HfZrNbN3 [P3m1], +1.5% biaxial strain in the (0001) plane, other dimensions held by PET-OMat-S (machine-learned potential) -> energy difference ΔE with respect to the unstrained lattice 8.930 meV/atom, average in-plane normal stress (+ tensile, − compressive) 7.954 GPa
rhombohedral Ga₇P₆As [R3m] by GFN1-xTB (tight binding) -> V/N 22.7 Å^3/atom
HfZr2WCl12 [R-3m] by DFT-PBE (remark: doubtful) -> DOS within ~0.4 eV of E_F 0.434 states/eV per atom
high quartz (SiO₂), at 4 GPa by DFT-r2SCAN -> theoretical E_g^dir 6.552 eV [experimental value: SiO2 (P42/mnm) at ambient pressure: optical gap 8.75 eV (single crystal, 290 K, optical absorption threshold)]
Co2PF [R-3m] by DFT (LDA) (remark: doubtful: it includes the strain energy of another functional's geometry) -> heat of formation -0.74 eV/atom
tetragonal ordered Al₀.₅Ga₀.₅N [P4/mmm], uniaxially strained by -0.5% along [110] by DFT-r2SCAN -> energy difference ΔE with respect to the unstrained lattice 0.207 meV/atom, σ (uniaxial, tension positive) -1.510 GPa
monoclinic YSc₄InN₆ [Cm], sheared by +3.6% between the [010] and [001] axes by DFT-PBEsol -> ⟨d_NN⟩ 2.224 Å, shortest Sc–neighbor distance in the first coordination shell 2.176 Å, longest Sc bond length in the first coordination shell 2.369 Å
YAlO3 [R32], -3% uniaxial strain along [0001] by DFT-PBE (remark: doubtful) -> direction-averaged hole mass m_h (harmonic mean) 1.748 mₑ
TiSnSe4 [P3m1], +0.75% uniaxial strain along [0001] by DFT (LDA) -> theoretical bandgap energy 0.00 eV
Al2B2N3P [Pmm2], at 0.5 GPa by SCAN -> CBM effective mass 0.45 mₑ
shandite Ni₃Pb₂S₂, -2% biaxial strain parallel to (0001) by vdW-DF2 -> energy difference ΔE with respect to the unstrained lattice 4.466 meV/atom, average in-plane normal stress (+ tensile, − compressive) -1.448 GPa
Na2LaYO4 [C2/m], -2% uniaxial strain along [100] by SevenNet-l3i5 (machine-learned potential) -> energy difference ΔE with respect to the unstrained lattice 1.607 meV/atom, σ (uniaxial, tension positive) -1.665 GPa